First-principles data

Ti$_4$Pd$_7$Ge$_6$ (Im$\bar{3}$m, cubic) was studied in DFT (PBE), where its electronic density of states near the Fermi level (within about 0.4 eV) equals 0.853 states/eV per atom.
CdSe (Fm-3m) (started as Pmmn) was studied in PBE+D4 (remark: doubtful), where its electronic density of states near the Fermi level (within about 0.4 eV) equals 0.170 states/eV per atom.
ordered Hf$_{0.75}$Ti$_{0.25}$W$_2$ (R3m, rhombohedral) ([0001] axis strained uniaxially by +1.6%) was studied in DFT (PBE), where its electronic density of states near the Fermi level (within about 0.4 eV) equals 0.478 states/eV per atom, its elastic strain energy equals 3.746 meV atom⁻¹ and its uniaxial stress (+ tensile, − compressive) equals 4.299 GPa.
hcp Ni (P63/mmc) (spins alternating (0001) planes) was studied in vdW-DF-cx (remark: doubtful), where its electronic density of states near the Fermi level (within about 0.4 eV) equals 2.299 states/eV per atom.
Within PBEsol+U, NbRu$_2$IrO$_8$ (Imm2, orthorhombic) (pressurized to 10 GPa) is found to have an electronic density of states near the Fermi level (within about 0.4 eV) of 0.471 states/eV per atom.
Within DFT-LDA, TiVO$_4$ (P2$_1$/c, monoclinic) (remark: doubtful) is found to have an electronic density of states near the Fermi level (within about 0.4 eV) of 0.458 states/eV per atom and a spin polarisation of the electronic states near the Fermi level of 58.38 %.
CrTiCN (Cm) (+1% biaxial strain in the (001) plane) was studied in DFT (PBEsol), where its electronic density of states near the Fermi level (within about 0.4 eV) equals 0.380 states/eV per atom, its max. atomic spin moment m$_s$ equals 1.546 μB, its elastic strain energy equals 3.201 meV atom⁻¹ and its avg. in-plane stress (+ = tension) equals 5.885 GPa.
TaSi$_7$C$_8$ (R3m, rhombohedral) was studied in revPBE, where its electronic density of states near the Fermi level (within about 0.4 eV) equals 0.163 states/eV per atom.
Ag$_3$CdNiSe$_4$ (P$\bar{4}$3m, cubic) (magnetic moments reversed on every other (110) plane) was studied in RPBE, where its electronic density of states near the Fermi level (within about 0.4 eV) equals 0.779 states/eV per atom and its max. atomic spin moment m$_s$ equals 0.927 μB.
L10 iron palladium (P4/mmm, tetragonal) (magnetic moments reversed on every other (001) plane) was studied in DFT (PBEsol), where its electronic density of states near the Fermi level (within about 0.4 eV) equals 1.026 states/eV per atom, its max. atomic spin moment m$_s$ equals 2.897 μB and its relative energy vs. the run started from ferromagnetic order equals 74.07 meV per Fe atom. Experiment gives FePd (P4/mmm) an ordered moment of 3.01 μB (for Fe, extrapolated from room temperature to 0 K, by neutron diffraction).
HfWS$_2$Se$_2$ (P3m1, trigonal) (pressurized to 1 GPa) was studied in optB88-vdW, where its electronic density of states near the Fermi level (within about 0.4 eV) equals 0.189 states/eV per atom.
Within rev-vdW-DF2, WMoSe$_2$Te$_2$ (Pm, monoclinic) ([100] axis strained uniaxially by -2%) is found to have an electronic density of states near the Fermi level (within about 0.4 eV) of 0.292 states/eV per atom, an elastic strain energy of 4.556 meV atom⁻¹ and a uniaxial stress (+ tensile, − compressive) of -3.077 GPa.
NbWS4 (P-3m1) was studied in DFT-LDA (remark: doubtful), where its electronic density of states near the Fermi level (within about 0.4 eV) equals 0.351 states/eV per atom.
Within DFT (PBEsol), Sr3CrN3 (P63/m) (+3% uniaxial strain along [1-100]) is found to have an electronic density of states near the Fermi level (within about 0.4 eV) of 0.257 states/eV per atom.
CoNi4Si10 (R-3m) (+2.4% biaxial strain in the (0001) plane) was studied in DFT-LDA, where its electronic density of states near the Fermi level (within about 0.4 eV) equals 0.249 states/eV per atom and its avg. in-plane stress (+ = tension) equals 7.595 GPa.
ZrMo5N6 (C2/m) (+3% biaxial strain in the (010) plane) was studied in rev-vdW-DF2, where its electronic density of states near the Fermi level (within about 0.4 eV) equals 0.438 states/eV per atom.